DFT results

Ba2ThS6 in P4_2/nmc by r2SCAN meta-GGA → calculated band gap Eg 1.58 eV; vs measured: band gap 2.46 eV (optical measurement)
YIrAsO in P4/nmm, neutral Ir vacancy, 32-atom cell by r2SCAN meta-GGA → electronic density of states near the Fermi level (within about 0.4 eV) 0.294 states/eV per atom
Mg3RhAg in Cmcm, neutral C interstitial defect, relative to the pure elements, supercell of 30 atoms by r2SCAN meta-GGA → formation enthalpy 1.51 eV
MnNiS4 in C2/m, nanosheet, 1-layer-thick film by MS-PBEl (remark: doubtful: the gap is so narrow that the bands may be crossed or inverted) → calculated band gap Eg 0.12 eV
As2Se3 in P-3m1 by MS1 → mh* (harmonic average over directions) 0.455 m0
Cs2K4IBr5 in Cmmm by HSE06 hybrid DFT → calculated band gap Eg 4.84 eV
Zr2SSe2Te in Cm, nanosheet, 1-layer-thick film by rev-vdW-DF2 (remark: doubtful: it includes the strain energy of another functional's geometry) → ΔEf -1.24 eV per atom
PdAuSnSb in P3m1, (11-20) face, 4.2 Å slab by SevenNet-l3i5 (machine-learned potential) → surface energy 0.46 J m-2
Hf3TiC4 in C2/m, Mg incorporated on the Ti sublattice, 1 of 6 replaced by HSE06 hybrid DFT → electronic density of states near the Fermi level (within about 0.4 eV) 0.174 states/eV per atom
Zn2Mo3O8 in P63mc, Pb substituting for Zn (6-fold site), 1 in 4 by GGA-PBEsol (remark: doubtful: this method may have relaxed the cell to another structure than the given one) → substitutional energy 0.54 eV
MgCd5Se2Te4 in P3m1, neutral Cd vacancy (site 5 of 5), 36-atom cell by MN15-L (remark: doubtful: the moment doesn't fit the electron count, so bands are partly filled on this k-mesh) → net spin magnetic moment per cell 1.779 Bohr magnetons, maximum local spin moment 0.319 Bohr magnetons
Ag4TeSeS6 in P1 by GGA-PBEsol → conduction-band effective mass 0.50 m0
HfGeO4 in P-42_1m by DFT-LDA → calculated band gap Eg 2.33 eV
In3Ga4AlN8 in R3m, neutral In vacancy (site 3 of 3), 48-atom cell, from the pure elements by HSE06 hybrid DFT (remark: doubtful: it includes the strain energy of another functional's geometry) → formation enthalpy 6.16 eV
SrZnSi in P-6m2 by HSE06 hybrid DFT → cell volume per atom 24.3 Å^3/atom
ZrFeNi4 in F-43m, Pt incorporated on the Ni sublattice, 1 of 16 replaced by HSE06 hybrid DFT (remark: doubtful: the run may have ended in a false, metastable or unconverged electronic or spin state) → electronic density of states near the Fermi level (within about 0.4 eV) 0.488 states/eV per atom, DOS spin polarization near EF -33.19 %, net spin magnetic moment per cell 17.52 Bohr magnetons, maximum local spin moment 3.343 Bohr magnetons
InSnBi, (100) film, about 9 Å thick, with Tl for the outermost In by GAM → work function Φ 3.77 eV
Ni3PtPd8Tl4 in I4/mmm by GGA-PBEsol → electronic density of states near the Fermi level (within about 0.4 eV) 1.026 states/eV per atom, DOS spin polarization near EF -28.80 %, maximum local spin moment 0.500 Bohr magnetons, ΔE_mix vs. P4/mmm PtPd2Tl and P4/mmm NiPd2Tl 3.336 meV per atom
Mn2Ni9Sb in P4/mmm, Pb incorporated on the Sb sublattice, 1 of 4 replaced by PBEsol+DMFT → largest persistent d-electron local moment in the paramagnet 3.408 Bohr magnetons, maximum instantaneous local moment of a d shell 3.597 Bohr magnetons
Mo3Re2S7Te3 in Cm, sheet, 2 layers by rVV10 (remark: doubtful) → work function Φ 5.24 eV
scheelite-type ZrGeO4, Ni incorporated on the Ge sublattice, 1 of 4 replaced by PBEsol+SOC → net spin magnetic moment per cell 1.995 Bohr magnetons, maximum local spin moment 1.230 Bohr magnetons, maximum absolute site-resolved orbital moment m_orb 0.041 Bohr magnetons
Y2AuP2O in C2/m, S incorporated on the O sublattice, 1 of 6 replaced by GGA-PBEsol → substitutional energy 3.31 eV
Cd3HgTe4 in Pmm2, Al incorporated on the Cd sublattice (site 2 of 2), 1 of 12 replaced by HSE06 hybrid DFT → calculated largest eigenvalue gap in the neighborhood of the Fermi level 0.995 eV, calculated energy of the lowest unoccupied state relative to the highest occupied state 0.000 eV; vs measured: Cd0.75Hg0.25Te (alloy, F-43m): optical gap 1.03 eV (film, electrodeposited, annealed at 300 C, optical absorption)
Sr3Mg3Ga8 in C2/m, Sn incorporated on the Ga sublattice (5-fold site), 1 of 16 replaced by GGA-PBEsol → electronic density of states near the Fermi level (within about 0.4 eV) 0.330 states/eV per atom
CoNi2Zn in R-3m, (11-20) surface, 7.5 Å film by HSE06 hybrid DFT → calculated band gap Eg 0.00 eV
Be2Hf in P6/mmm by MS0 → electronic density of states near the Fermi level (within about 0.2 eV) 0.520 states/eV per atom, Fermi-surface average of vF 5.024 10⁵ m/s
Mg14YSn in Amm2, Ag incorporated on the Mg sublattice (site 4 of 7), 1 of 42 replaced by r2SCAN+D3(BJ)-ATM → substitutional energy -0.30 eV
Ti3C2N in C2/m, Hf incorporated on the Ti sublattice (site 2 of 2), 1 of 15 replaced by HSE06 hybrid DFT (remark: doubtful: it includes the strain energy of another functional's geometry) → substitutional energy 0.43 eV
Na2SnF6 in P-31m by HSE06 hybrid DFT → calculated largest eigenvalue gap in the neighborhood of the Fermi level 7.724 eV, calculated energy of the lowest unoccupied state relative to the highest occupied state 7.724 eV
Mg3Au2Ag2 in R-3m by EAM (force field) → cell volume per atom 19.0 Å^3/atom
NbPd3Zn2 in P4/mmm, (110) face, 4.0 Å slab by HSE06 hybrid DFT → electronic density of states near the Fermi level (within about 0.2 eV) 0.518 states/eV per atom
Nb2Rh in I4/mcm, (100) face, 12.4 Å slab by r2SCAN+SOC → work function Φ 3.83 eV